Computed values

Calculations on CrFe₂O₆ (space group C2) with r²SCAN+U yield a magnetization M of 0.00 μB per atom.
With r²SCAN, we obtain for ordered Hf₀.₅Zr₀.₅OF₂ (space group C2) (spin-unpolarized) a density of 6.07 g/cm3 and a cohesive energy of 6.58 eV/atom.
With r²SCAN, we obtain for Al₂CoTh (space group Cmcm) a magnetization M of 0.00 μB per atom.
Calculations on Fe2VSi (space group Fm-3m) with r²SCAN yield a heat of formation of -0.36 eV/atom.
Calculations on Mg₂TiO₆Te (space group P-3) with r²SCAN+rVV10 yield an atomic volume of 12.4 Å3/atom.
With GGA-PBE, we obtain for alpha-tungsten diphosphide a density of 9.16 g/cm3, an energy relative to competing phases of 13 meV per atom, a cohesive energy of 5.51 eV/atom and a total DOS at the Fermi energy of 0.28 per eV per atom. When it is measured, the density is 9.3 g/cm³ (α).
Calculations on IrSrO₃ (space group R-3c) with r²SCAN yield a modulus of rigidity (G) of 64 GPa.
With GGA-PBE, we obtain for Ce2ScCo6 (space group P-3m1) a density of 8.66 g/cm3, an energy relative to competing phases of 17 meV per atom, a cohesive energy of 5.04 eV/atom and a total DOS at the Fermi energy of 1.46 per eV per atom.
Calculations on BaLaCuSe3 (space group Cmcm) with HSE yield a calculated band gap of 1.99 eV.
Calculations on LiCoN (space group Pmma) with r²SCAN yield a density of 4.14 g/cm3, a cohesive energy of 3.88 eV/atom and a total DOS at the Fermi energy of 0.096 per eV per atom.
With r²SCAN, we obtain for KRuO3 (space group P63/mmc) a site magnetic moment (max.) of 1.17 μ_B, a μ_0M of 0.00 T and an energy change from FM to the most stable non-FM ordering of -199 meV per magnetic atom.
With PBE with spin-orbit coupling, by independent particles and with the shift to HSE06's gap, at 589 nm, we obtain for PbLiBr₃ (space group Pnma) (gap: HSE06, wavelength: 589, thickness: 500) a SOC-included sub-direct-gap refractive index at 589 nm of 2.43 and a birefringence Δn at 589 nm for a photon energy below the direct gap with spin-orbit coupling included of 0.082.
Calculations on CuMn2O4 (space group Fd-3m) with GGA-PBE yield an atomic volume of 10.0 Å3/atom. In the lab, it shows a volume of 10.25 Å³/atom (diffraction).
Calculations on Mo₄TiB₁₅ (space group P-6m2) with GGA-PBE yield a heat of formation of -0.40 eV/atom.
With r²SCAN, we obtain for Fe3AlO6 (space group Pna21) a magnetization M of 0.00 μB per atom.
With r²SCAN+rVV10, we obtain for CuLa₂CsS₄ (space group C2/m) a density of 4.40 g/cm3, an energy relative to competing phases of 102 meV per atom and a cohesive energy of 5.07 eV/atom.
Calculations on CuNiF6 (space group R-3) with r²SCAN+rVV10 yield an atomic volume of 10.5 Å3/atom.
Calculations on LiCaAlO₆H₆ (space group R3) with r²SCAN+rVV10 yield a magnetization M of 0.00 μB per atom.
Calculations on CoMnLaSi₂ (space group I-4m2) with r²SCAN yield a magnetization M of 0.00 μB per atom.
Calculations on cesium selenide (space group P-3m1) with rev-vdW-DF2 yield a heat of formation of -1.02 eV/atom.
Calculations on MnCr₂Si₆ (space group Immm) with GGA-PBE yield a heat of formation of -0.35 eV/atom.
Calculations on LiNbO3-type zinc metastannate (space group R3c) with r²SCANh yield a calculated band gap of 3.01 eV. As measured, it has a band gap of 3.4 eV.
With r²SCAN+rVV10, we obtain for AgYBaTe₃ (space group Cmcm) a density of 6.19 g/cm3, an energy relative to competing phases of -32 meV per atom and a cohesive energy of 4.37 eV/atom.
With GGA-PBE, we obtain for senarmontite (antimony trioxide) a magnetization M of 0.00 μB per atom.
Calculations on HgTaOF4 (space group P-1) with r²SCAN+rVV10 yield a magnetization M of 0.00 μB per atom.
Calculations on MoMnBr₆ (space group R3) with r²SCAN+U+rVV10 yield a density of 4.69 g/cm3, an energy relative to competing phases of 35 meV per atom and a total DOS at the Fermi energy of 0.77 per eV per atom.
With r²SCAN, we obtain for Cs7PdP2 (space group Cmcm) a density of 2.41 g/cm3 and a cohesive energy of 1.85 eV/atom.
Calculations on RbTlF4 (space group I41/amd) with GGA-PBE yield a density of 6.01 g/cm3, an energy relative to competing phases of 131 meV per atom and a cohesive energy of 3.29 eV/atom. As measured, RbTlF4 (Pca21) has a density of 5.77 g/cm³ (measured density).
Calculations on orthorhombic lanthanum manganite with r²SCAN+U yield a site magnetic moment (max.) of 3.51 μ_B, a μ_0M of 0.77 T, an abs(P(E_F)) of 100 % and an energy change from FM to the most stable non-FM ordering of 93 meV per magnetic atom. Measurements on LaMnO3 (Pnma) find an ordered moment of 3.7 μB (orthorhombic, for Mn, 4.2 K).
With r²SCAN+U, we obtain for Mn3OF4 (space group C2/c) a density of 4.15 g/cm3 and an energy relative to competing phases of 40 meV per atom.
With r²SCAN+U, we obtain for Li6Mn3Sn5O16 (space group Pc) (remark: the magnetic order is undecided) a site magnetic moment (max.) of 4.12 μ_B, a μ_0M of 0.00 T and an energy change from FM to the most stable non-FM ordering of -15 meV per magnetic atom.
With r²SCAN, we obtain for L12 Ru₃Nb a magnetization M of 0.00 μB per atom.